Calculated properties

r2SCAN run on In₆AlAs₆Bi in R3m finished: heat of formation = -0.33 eV atom⁻¹
HSE06 run on Co2PtNi in I4/mmm, -1% biaxial strain in the (100) plane finished: atomic volume = 12.9 Å3/atom
r2SCAN run on tantalum molybdenum arsenide (TaMoAs₂) in Imm2, +2% (100) biaxial strain finished: largest As–ligand distance in the first coordination shell = 2.637 Å, strain along the (100) plane normal = -1.519 %
SevenNet-l3i5 (machine-learned potential) run on Ru₂LaSi₂N in I4/mmm finished: atomic volume = 16.6 Å3/atom
r2SCAN run on Si₅Ge₃ in P1 finished: mean density of states in a window of roughly ±0.2 eV centred on E_F = 0.064 states/eV per atom
PBEsol run on LaPtCu₂ intermetallic in R3m finished: atomic volume = 18.9 Å3/atom
PBEsol run on silver cadmium aluminum telluride (AgCdAlTe₃) in Cm finished: elastic-constant Debye temperature T_D = 177.9 K
r2SCAN run on silicon carbide in Pnnm, pressure: 9 GPa finished: softest optical mode frequency at q = 0 (negative if unstable) = 196.5 cm-1
PBEsol run on CsRb2InBr4 in P2/m, +3.6% uniaxial strain along [010] finished: energy relative to the unstrained structure = 1.833 meV/atom, tension-positive uniaxial stress = 0.417 GPa
PBEsol run on Ga₃In₂P₄Sb in R3m finished: K_0 = 67 GPa
r2SCAN run on LaPdGa intermetallic in Imm2 finished: resistivity ρ at 300 K = 49.5 micro-ohm cm
optB88-vdW run on Hf₈Fe₃Ni intermetallic in P422 finished: atomic volume = 18.0 Å3/atom
GFN1-xTB (tight binding) run on platinum in Fm-3m finished: atomic volume = 17.3 Å3/atom [observed: volume 15.09 Å³/atom (diffraction)]
r2SCAN run on Hg₄CdSSe₄ in I-4m2 finished: atomic volume = 28.7 Å3/atom
r2SCAN+SOC run on Al₅AsSb₄ in R3m finished: calculated smallest valence-to-conduction band gap at the same k-point = 0.629 eV
r2SCAN+D3(BJ) run on zinc mercury selenide (ZnHgSe₂) in P3m1, lattice parameters set to CdHgSe₂ values (remark: doubtful: so small a gap may close between the k-points) finished: calculated band gap E_g = 0.02 eV
HSE06 run on Rh₂PtGa intermetallic in P4/mmm finished: heat of formation = -0.49 eV atom⁻¹
HSE06 run on V₄FeW₃ intermetallic in Im-3m finished: softest optical mode frequency at q = 0 (negative if unstable) = 122.3 cm-1
LDA run on K2NaSbO4 in I-4 finished: atomic volume = 16.7 Å3/atom
r2SCAN run on tetragonal rutile vanadium dioxide finished: atomic volume = 9.7 Å3/atom [observed: volume 9.77 Å³/atom (diffraction)]
r2SCAN run on LiAu2Si in Fm-3m finished: mean density of states in a window of roughly ±0.2 eV centred on E_F = 0.243 states/eV per atom, avg. Fermi velocity v_F = 10.56 10⁵ m/s, ħω_p (directional average) = 7.007 eV, (ρλ)_avg over directions = 11.00 10⁻¹⁶ Ω m²
PBEsol+DMFT run on magnesium ruthenium arsenide (MgRuAs) in P4/nmm finished: largest long-lived d-shell local moment in the paramagnetic state = 0.090 μ_B, largest instantaneous d-shell moment m_inst = 1.409 μ_B, m*/m_band = 1.090
PBEsol run on aluminum monoxycarbide in P-4m2 (remark: doubtful) finished: average electronic part of the relative permittivity = 5.688, κ_l,avg (300 K) = 54.89 W/(m·K), 300 K lattice thermal conductivity (LTC) transverse to the c axis = 61.93 W/(m·K), κ_L along the c axis at room temperature = 40.81 W/(m·K), direction-averaged lattice contribution to the thermal conductivity at room temperature with every element isotopically pure = 55.00 W/(m·K), directionally averaged long-wavelength refractive index = 2.385 [observed: Al2CO (hexagonal, P63mc): refractive index 2.16 (at 589 nm, along c)]
LDA run on Ta3VPt4 in I4/mmm (remark: doubtful: it includes the strain energy of another functional's geometry) finished: VPt–TaPt mixing energy (P4/mmm endmembers as reference) = 9.662 meV/atom
PBEsol run on beryllium cadmium zinc sulfide (BeCdZn₂S₄) in R3m finished: calculated smallest valence-to-conduction band gap at the same k-point = 1.708 eV
GFN1-xTB (tight binding) run on Sn2Si5Ge in Pm finished: Hill shear modulus = 30.75 GPa, E_VRH = 81.63 GPa, max. Γ phonon freq. (computed cell) = 474.3 cm-1, SnGe₃–SnSi₃ mixing energy (Pmn21 endmembers as reference) = -64.62 meV/atom, Poisson's ratio (Hill) = 0.328, empirical Vickers hardness estimate = 4.643 GPa
rVV10 run on B19 AuTi martensite, +0.5% (001) biaxial strain finished: net magnetic moment μ = 0.45 μ_B/atom
HSE06 run on HgAl4As4Se in R3m, on the lattice of HgGa4As4Se finished: softest optical mode frequency at q = 0 (negative if unstable) = 28.01 cm-1
r2SCAN run on Nb₂CrCu intermetallic in Fm-3m finished: mean density of states in a window of roughly ±0.2 eV centred on E_F = 0.793 states/eV per atom, Hill shear modulus = 41.91 GPa, E_VRH = 117.5 GPa, C11 = 248.5 GPa, C12 = 174.2 GPa, C44 = 45.42 GPa
PET-OMat-S (machine-learned potential) run on hcp Ir in P63/mmc, +3.6% biaxial strain in the (11-20) plane finished: energy relative to the unstrained structure = 65.59 meV/atom, avg. in-plane stress (+ = tension) = 19.33 GPa
r2SCAN+rVV10 run on Ni3N in P6322, +1.2% biaxial strain in the (10-10) plane finished: mean density of states in a window of roughly ±0.2 eV centred on E_F = 0.566 states/eV per atom, energy relative to the unstrained structure = 2.652 meV/atom, avg. in-plane stress (+ = tension) = 3.608 GPa
PBEsol run on HfTiN2 in Pmma finished: heat of formation = -1.80 eV atom⁻¹